Computed values

MgAu₂F₈ (P2₁/c) was studied in DD-r2SCANH, where its theoretical maximum bandgap in the neighbourhood of the Fermi energy equals 6.738 eV and its theoretical occupied-unoccupied gap equals 6.738 eV. Within HSE06 hybrid DFT, CsAg₃Br₆ (P1) is found to have a theoretical maximum bandgap in the neighbourhood of the Fermi energy of 2.701 eV. In experiments on Sr4Ti3O10 (I4/mmm), the band gap is 3.39 eV (film, 49.3 nm, in the basal plane, ellipsometry and reflectivity). Sr₄Ti₃O₁₀ (I4/mmm) was studied in HSE06 hybrid DFT, where its theoretical maximum bandgap in the neighbourhood of the Fermi energy equals 3.326 eV and its theoretical occupied-unoccupied gap equals 3.326 eV. Within vdW-DF-cx, the point defect In(Al) (next to 2 P and 2 Sb) in Ga₄Al₂P₃Sb₃ (Cm) (substitution level 1/6) is found to have a theoretical maximum bandgap in the neighbourhood of the Fermi energy of 0.508 eV and a theoretical occupied-unoccupied gap of 0.508 eV. The point defect Mn(Ag) in AgCu₂PS₄ (Pmn2₁) (substitution level 1/4) was studied in HSE06 hybrid DFT, where its theoretical maximum bandgap in the neighbourhood of the Fermi energy equals 1.536 eV, its theoretical occupied-unoccupied gap equals 0.557 eV, its net magnetic moment of the simulation cell (spin only) equals 4 μ_B and its max. atomic spin moment m_s equals 4.206 μ_B. K2RuO2F4 (C2/m) was studied in DFT-LDA (remark: doubtful), where its theoretical maximum bandgap in the neighbourhood of the Fermi energy equals 1.544 eV. Within HISS, MgCd4Zn3O8 (P3m1) is found to have a theoretical maximum bandgap in the neighbourhood of the Fermi energy of 1.635 eV and a theoretical occupied-unoccupied gap of 1.635 eV. Experiment gives undoped SnSe2 (P-3m1) a band gap of 1.02 eV. The point defect Zr(Sn) in CdI2-type SnSe₂ (substitution level 1/9) was studied in HSE06+D3(BJ), where its theoretical maximum bandgap in the neighbourhood of the Fermi energy equals 1.183 eV and its theoretical occupied-unoccupied gap equals 1.183 eV. Within r2SCAN meta-GGA, the point defect Zr(Sr) in SrWO₄ (C2/c) (substitution level 1/4) (remark: doubtful: the moment doesn't fit the electron count, so bands are partly filled on this k-mesh) is found to have a theoretical maximum bandgap in the neighbourhood of the Fermi energy of 3.056 eV and a theoretical occupied-unoccupied gap of 0.000 eV. Measurements on undoped AlF3 (R-3c) find a band gap of 11.0 eV (approximate value). Within DD-RSH-CAM, O substituting for F in alpha-AlF3 (R-3c) (1 in 24) (remark: doubtful) is found to have a theoretical maximum bandgap in the neighbourhood of the Fermi energy of 9.938 eV. Mg₂GaPN₄ (Pmn2₁) was studied in B1WC, where its theoretical maximum bandgap in the neighbourhood of the Fermi energy equals 3.933 eV and its theoretical occupied-unoccupied gap equals 3.933 eV. A neutral Cs interstitial in CsMg2Zn2As3 (P-4m2) (32-atom cell) was studied in DFT-LDA, where its theoretical maximum bandgap in the neighbourhood of the Fermi energy equals 0.461 eV and its theoretical occupied-unoccupied gap equals 0.000 eV. The point defect V(Al)⁰ in GaAlS₃ (R32) (70-atom host supercell) was studied in HSE06 hybrid DFT, where its theoretical maximum bandgap in the neighbourhood of the Fermi energy equals 1.768 eV, its theoretical occupied-unoccupied gap equals 0.117 eV, its net magnetic moment of the simulation cell (spin only) equals 3 μ_B and its max. atomic spin moment m_s equals 0.359 μ_B. The point defect Ag(Cu) in La₃CuSnS₇ (P6₃) (substitution level 1/4) was studied in HSE06 hybrid DFT, where its theoretical maximum bandgap in the neighbourhood of the Fermi energy equals 2.917 eV and its theoretical occupied-unoccupied gap equals 2.917 eV. beta-CaB₂H₈ (P4₂/m) was studied in DD-RSH-CAM, where its theoretical maximum bandgap in the neighbourhood of the Fermi energy equals 8.556 eV and its theoretical occupied-unoccupied gap equals 8.556 eV. In experiments on undoped Zn2TiO4 (cubic inverse spinel, Fd-3m), the optical gap is 3.44 eV (direct Tauc plot, phase assigned within multiphase powder, diffuse reflectance Tauc plot). Within DFT (PBEsol), the point defect V(Zn)⁰ in Zn₂TiO₄ (Fd3̄m) (28-atom host supercell) (remark: doubtful: the moment doesn't fit the electron count, so bands are partly filled on this k-mesh) is found to have a theoretical maximum bandgap in the neighbourhood of the Fermi energy of 3.362 eV and a theoretical occupied-unoccupied gap of 0.000 eV. The point defect Cl(S) (site 3 of 3) in Ba₆PtS₅ (C2/m) (substitution level 1/15) was studied in HSEsol, where its theoretical maximum bandgap in the neighbourhood of the Fermi energy equals 3.021 eV, its net magnetic moment of the simulation cell (spin only) equals 1 μ_B and its max. atomic spin moment m_s equals 0.026 μ_B. The point defect V(N)⁰ (next to 3 Ge and 1 Zr) in Zr₃Ge₃N₈ (Imm2) (28-atom host supercell) was studied in HSE06 hybrid DFT, where its theoretical maximum bandgap in the neighbourhood of the Fermi energy equals 0.236 eV and its theoretical occupied-unoccupied gap equals 0.000 eV. As measured, undoped MgSiP2 (chalcopyrite, I-42d) has a band gap of 2.03 eV (298 K, pseudodirect, E perpendicular to c, photoconductivity). The point defect W(Si) in chalcopyrite MgSiP₂ (I4̄2d) (substitution level 1/10) was studied in HSE06 hybrid DFT, where its theoretical maximum bandgap in the neighbourhood of the Fermi energy equals 1.000 eV and its theoretical occupied-unoccupied gap equals 0.909 eV. Within PBEsol+D3(BJ), GaAl3Sb4 (Pmm2) is found to have a theoretical maximum bandgap in the neighbourhood of the Fermi energy of 0.703 eV and a theoretical occupied-unoccupied gap of 0.703 eV. Experiment gives undoped ZrSiO4 (I41/amd) a band gap of 7.1 eV (estimate from synchrotron-excited luminescence spectra). The point defect Ge(Si) in scheelite-type ZrSiO₄ (substitution level 1/8) was studied in DFT (PBEsol), where its theoretical maximum bandgap in the neighbourhood of the Fermi energy equals 4.198 eV and its theoretical occupied-unoccupied gap equals 4.198 eV. As measured, undoped MgSiN2 (Pna21) has a band gap of 5.6 eV (X-ray emission and absorption). The point defect Ge(N) (site 2 of 2) in orthorhombic MgSiN₂ (substitution level 1/16) was studied in GW (G₀W₀@r2SCAN), where its theoretical maximum bandgap in the neighbourhood of the Fermi energy equals 2.112 eV and its theoretical occupied-unoccupied gap equals 1.696 eV. Experiment gives undoped InPO4 (orthorhombic, Cmcm) a band gap of 4.5 eV. Within r2SCAN+rVV10, the point defect Ga(In) in CrVO4-type InPO₄ (substitution level 1/8) is found to have a theoretical maximum bandgap in the neighbourhood of the Fermi energy of 3.395 eV and a theoretical occupied-unoccupied gap of 3.395 eV. The point defect N(O) (site 1 of 4) in LiScAs₂O₇ (C2) (substitution level 1/21) was studied in DFT (PBEsol), where its theoretical maximum bandgap in the neighbourhood of the Fermi energy equals 2.916 eV and its theoretical occupied-unoccupied gap equals 0.793 eV.